{"formula": "hexagonal AlInO₃", "sg": "P6₃/mmc", "case": "(101̄0) surface, 11.3 Å film", "xc": "PBEsol+D3", "computed Eg (direct) [eV]": 1.407}
{"formula": "monoclinic ordered W₀.₅Mo₀.₅O₂", "sg": "Cm", "case": "freestanding sheet, 3 layers", "xc": "DFT-HSE06", "computed Eg (direct) [eV]": 2.290}
{"formula": "monoclinic ordered Zr₀.₅Hf₀.₅O₂", "sg": "P2₁/m", "xc": "DFT-PBE", "computed Eg (direct) [eV]": 4.565}
{"formula": "tetragonal HfSrO₃", "xc": "DFT-r2SCAN", "computed Eg (direct) [eV]": 4.648, "lab value": "HfSrO3 (Pnma): band gap 6.1 eV (film, spectroscopic ellipsometry)"}
{"formula": "wurtzite ZnO", "sg": "P63mc", "case": "(10-10) surface, 11.4 Å film", "xc": "DFT-HSE06", "computed Eg (direct) [eV]": 2.445, "lab value": "bulk ZnO (P63mc): band gap 3.4 eV"}
{"formula": "1T-HfS₂", "sg": "P3̄m1", "case": "freestanding sheet, 3 layers", "xc": "HSE06@PBE", "computed Eg (direct) [eV]": 2.944}
{"formula": "α-NaS", "sg": "P-62m", "case": "(10-10) surface, 17.7 Å film", "xc": "HSE06@PBE", "computed Eg (direct) [eV]": 2.342}
{"formula": "Ge₃H", "case": "freestanding sheet, with Br for the outermost H", "xc": "r2SCAN+D3(BJ)", "computed Eg (direct) [eV]": 0.556}
{"formula": "In2Al3P3As2", "sg": "R3m", "xc": "revPBE+D3(BJ)", "computed Eg (direct) [eV]": 1.704}
{"formula": "alpha-quartz SiO₂", "sg": "P3₂21", "case": "(0001) surface, 11.0 Å film", "xc": "r2SCAN+D4", "computed Eg (direct) [eV]": 4.254, "lab value": "bulk SiO2 (P42/mnm): optical gap 8.75 eV (single crystal, 290 K, optical absorption threshold)"}
{"formula": "GaLiS₂", "case": "(112̄0)-cut slab, about 8 Å thick (on the ordered crystal's own axes), with O for the outermost S", "xc": "PBE0@PBE", "computed Eg (direct) [eV]": 4.164}
{"formula": "CdHg2Te3", "case": "(010) film, about 14 Å thick ({110} on the underlying cubic axes), with Se for the outermost Te", "xc": "RPBE", "computed Eg (direct) [eV]": 0.446}
{"formula": "monoclinic GaAlScN₃", "sg": "C2/c", "case": "(010) surface, 4.6 Å film", "xc": "DFT-PBE", "computed Eg (direct) [eV]": 0.887}
{"formula": "tetragonal ordered Rb₀.₅K₀.₅Br₀.₅I₀.₅", "sg": "P4/mmm", "case": "(110) surface, 7.1 Å film", "xc": "HSE03", "computed Eg (direct) [eV]": 4.829}
{"formula": "TiO₂(B)", "case": "(110) surface, 10.7 Å film", "xc": "DFT-PBE", "computed Eg (direct) [eV]": 2.786, "lab value": "bulk TiO2 (anatase, I41/amd): smallest direct gap 3.5 eV"}
{"formula": "rhombohedral Zn₂PI", "sg": "R3m", "xc": "DFT-PBE", "computed Eg (direct) [eV]": 0.889}
{"formula": "ordered Sc₀.₅In₀.₅N", "case": "(112̄0)-cut slab, about 8 Å thick ({110} on the underlying cubic axes)", "xc": "DFT-HSE06", "computed Eg (direct) [eV]": 0.912}
{"formula": "monoclinic ZnMg₂Si₃N₆", "sg": "Cm", "xc": "PW91", "computed Eg (direct) [eV]": 1.184}
{"formula": "tetragonal GaLaBaO₄", "sg": "I4mm", "case": "(100) surface, 4.0 Å film", "xc": "PBE0@PBE", "computed Eg (direct) [eV]": 4.749}
{"formula": "CsGaS2-mC16", "sg": "C2/c", "case": "(001) surface, 5.5 Å film", "xc": "DFT-HSE06", "computed Eg (direct) [eV]": 3.809}
{"formula": "trigonal Mg₂H₂O₃", "sg": "P3̄m1", "case": "freestanding sheet, 2 layers", "xc": "DFT (LDA)", "computed Eg (direct) [eV]": 2.807}
{"formula": "orthorhombic ordered PbZr₀.₅Ti₀.₅O₃", "sg": "Amm2", "case": "(010) surface, 16.1 Å film", "xc": "DFT (LDA)", "computed Eg (direct) [eV]": 2.412}
{"formula": "monoclinic ordered W₀.₅Mo₀.₅S₀.₅Se₁.₅", "sg": "Cm", "xc": "HSE06@PBE", "computed Eg (direct) [eV]": 1.830}
{"formula": "baddeleyite-type NbNO", "sg": "P2₁/c", "case": "(010) surface, 7.5 Å film", "xc": "HSE06@PBE", "computed Eg (direct) [eV]": 1.915, "lab value": "NbNO (P21/c): band gap 2.1 eV (film)"}
{"formula": "BeZnO2", "sg": "I-42d", "xc": "PBE+D3(BJ)", "computed Eg (direct) [eV]": 2.803}
{"formula": "orthorhombic BN", "sg": "Fmm2", "case": "freestanding sheet, 2 layers", "xc": "DFT (LDA)", "computed Eg (direct) [eV]": 4.212, "lab value": "BN (hexagonal (h-BN), P63/mmc): smallest direct gap 6.4 eV (film, 300 K, photocurrent spectroscopy)"}
{"formula": "CsCNS", "case": "(100)-cut slab, about 8 Å thick", "xc": "HSE06@PBE", "computed Eg (direct) [eV]": 5.023}
{"formula": "tetragonal ordered Sn₀.₅Ge₀.₅S₂", "sg": "I4₁/a", "case": "freestanding sheet, 1 layer", "xc": "r2SCAN+D3(BJ)", "computed Eg (direct) [eV]": 1.921}
{"formula": "Sb2Te3", "sg": "R-3m", "case": "sheet, 3 layers", "xc": "PBE+D3(BJ)", "computed Eg (direct) [eV]": 0.272}
{"formula": "TaNbO5", "sg": "Pmn21", "xc": "PBE+rVV10L", "computed Eg (direct) [eV]": 2.836}
{"formula": "orthorhombic Zn₂MgO₃", "sg": "Imm2", "case": "(010) surface, 19.4 Å film", "xc": "HSE06@PBE", "computed Eg (direct) [eV]": 3.330, "lab value": "Zn2MgO3 (alloy, P63mc): band gap 3.99 eV (film, optical transmission)"}
{"formula": "2H-CoAgO₂", "case": "(112̄0) surface, 5.8 Å film", "xc": "HSEsol", "remark": "doubtful: the step to a band edge, which was taken from another method's bands, may not hold here", "computed Eg (direct) [eV]": 2.194}